Experimentally, Ca3NSb (Pm-3m) has a volume of 22.87 Å³/atom (diffraction). Within PBEsol, Ca3NSb in Pm-3m is found to have a volume of 22.3 Å³/atom.
Experimentally, In0.5Ga0.5N (alloy, wurtzite, P63mc) has a band gap of 1.75 eV (film, 295 K, optical absorption). Within PBE+D3(BJ), InGaN2 in R3m (-1.5% uniaxial strain along [0001]) is found to have a calculated band gap of 0.31 eV.
CrB-type ScSi was studied in r2SCAN, where its energy of formation equals -0.89 eV/atom.
As measured, SiSe2 (Ibam) has a volume of 28.28 Å³/atom (diffraction). Within LDA, SiSe<sub>2</sub> in P3<sub>2</sub>21, #154 is found to have a volume of 23.8 Å³/atom.
Experiment gives unstrained KLaS2 (R-3m) a volume of 28.79 Å³/atom (300 K, diffraction). Within LDA, KLaS<sub>2</sub> in R-3m, #166 (+3% biaxial strain in the (0001) plane) is found to have a volume of 28.2 Å³/atom.
AlB2-type TiB<sub>2</sub> in P6/mmm, #191 was studied in r2SCAN, where its density of states within about 0.2 eV of the Fermi level equals 0.126 states/eV per atom, its resistivity times mean free path, ρλ (mean over directions) equals 23.18 10⁻¹⁶ Ω m² and its resistivity times mean free path, ρλ (in the basal plane) equals 21.33 10⁻¹⁶ Ω m².
As measured, unstrained SrC2 (C11, I4/mmm) has a = 4.12, c = 6.69 Å. As measured, unstrained SrC2 (I4/mmm) has a density of 3.19 g/cm³ (pycnometry). Within r2SCAN, tetragonal SrC<sub>2</sub> in I4/mmm, #139 (-1% uniaxial strain along [110]) is found to have a lattice constant a of 4.088 Å, a lattice constant c of 6.817 Å, a density of 3.255 g/cm³, a mean distance to the nearest neighbour of 1.764 Å, a shortest distance from Sr to its first shell of neighbours of 2.781 Å and a longest distance from Sr to its first shell of neighbours of 2.975 Å.
LaPS<sub>4</sub> in I-4, #82 was studied in PBEsol (remark: doubtful: the cell is unstable against strain in DFT), where its elastic constant C11 equals 65.07 GPa, its elastic constant C12 equals 96.81 GPa, its elastic constant C13 equals 32.15 GPa, its elastic constant C33 equals 49.46 GPa and its elastic constant C44 equals 21.06 GPa.